Simulation summary

We ran GGA-PBEsol on monoclinic HfTiGe2 [P21/m] (lattice parameters set to HfTiSi2 values) and found that its mean nearest-neighbour (NN) spacing is 2.547 angstrom and its mean distance between the germanium site and the 9 closest atoms is 2.639 angstrom.
When orthorhombic HfGe3O8 [Cmmm] ((001) plane strained biaxially by -2.4%) is calculated with r2SCAN meta-GGA, the atomic volume is 9.8 Å³/atom.
We ran r2SCAN meta-GGA on trigonal Ba3SrTa2O9 [P-3m1] ((11-20) plane strained biaxially by -0.8%) and found that its calculated band gap is 4.01 eV.
When rhombohedral Rb2SBr3I3 [R3m] is calculated with GGA-PBEsol, the length of lattice vector a is 7.634 angstrom, the c is 18.39 angstrom, the ρ is 4.419 g/cm3, the mean nearest-neighbour (NN) spacing is 2.850 angstrom, the shortest center-to-vertex distance in the I coordination polyhedron is 2.668 angstrom and the maximum first-shell bond length around iodine is 2.668 angstrom.
We ran GGA-PBE on a two-dimensional structure of TaWSe4 (+2.4% uniaxial strain along the shortest lattice vector) and found that its length of lattice vector a is 3.485 angstrom, its cell parameter along the b axis is 5.862 angstrom, its mean nearest-neighbour (NN) spacing is 2.568 angstrom, its height difference Δz between the highest and lowest atoms is 3.371 angstrom, its shortest center-to-vertex distance in the Ta coordination polyhedron is 2.599 angstrom and its maximum first-shell bond length around tantalum is 2.608 angstrom.
We ran GGA-PBE on tetragonal CoNiSi4 [P4/mmm] and found that its atomic volume is 12.9 Å³/atom.
When tetragonal Cs3NbO8 [I-42m] is calculated with r2SCAN meta-GGA (remark: without LO-TO splitting), the highest optical phonon frequency at Γ is 908 cm⁻¹. As measured, Cs3NbO8 (I-42m) has a highest zone-centre phonon of 835 cm⁻¹ (powder, room-temperature Raman).
We ran PET-OMat-S (machine-learned potential) on rhombohedral Hg7Se2Te5 [R3m] and found that its atomic volume is 35.2 Å³/atom.
When orthorhombic lithium gallium selenide [Ima2] is calculated with revPBE+D3(BJ), the hole effective mass mh* harmonically averaged over directions is 0.545 m_0 and the energy relative to the R3m ordering is -37.47 meV atom⁻¹.
We ran LAK on orthorhombic SnGeSi2O8 [Cmm2] ((001) plane strained biaxially by -1%) and found that its hole effective mass mh* harmonically averaged over directions is 1.423 m_0, its strain energy is 2.609 meV atom⁻¹ and its ⟨σ∥⟩ (tension positive) is -4.519 GPa.
We ran GLLB-SC on rhombohedral BiAlO3 [R3m] ((0001) plane strained biaxially by +0.5%) and found that its electron effective mass is 0.36 m_0.
When monoclinic LiAlBiNbO6 [Pm] is calculated with WC, the calculated band gap is 2.72 eV.